Computed values

TiMo₃Ru₄ (No. 187) by MACE-MPA-0 (machine-learned potential) => K_0 228 GPa
NbSi (No. 225) by HSE06 => D(E) averaged from about 0.2 eV below to about 0.2 eV above E_F 0.540 states/eV per atom, average Fermi velocity 6.762 10⁵ m/s
SrIrF₆ (No. 148) by HISS => magnetization M 0.1 μ_B/atom
Al2PSb (R3m), on the lattice of Ga2PSb by PBEsol => calculated band-gap energy 0.4 eV
HfPd₆Cd (No. 123) by AM05 => volume per atom 15 Å³/atom
GaIn4As4N (Imm2) by r2SCAN+SOC => D(E) averaged from about 0.4 eV below to about 0.4 eV above E_F 0.057 states/eV per atom
ilmenite-type NaMnCl₃, +1.5% isotropic strain within the (11-20) plane by r2SCAN => lowest optical phonon frequency at Γ (imaginary shown as negative) 86.51 cm⁻¹
MgLi₂SiTe₄ (No. 121), [100] axis strained uniaxially by +1% by r2SCAN => volume per atom 30 Å³/atom
CaY₂O₄ (No. 63) by r2SCAN => volume per atom 14 Å³/atom
zincblende CdTe, [111] axis strained uniaxially by -0.5% by Stillinger-Weber (force field) => volume per atom 34 Å³/atom [measured: unstrained CdTe (F-43m): volume 34.01 Å³/atom (diffraction)]
Hf2Nb2VN5 (P3m1) by LDA => D(E) averaged from about 0.2 eV below to about 0.2 eV above E_F 0.363 states/eV per atom
BaO (No. 176) by evGW0@PBEsol => calculated E_g (direct) 3.030 eV [measured: BaO (NaCl type, Fm-3m): smallest direct gap 3.98 eV (single crystal, 2 K, direct gap at X point)]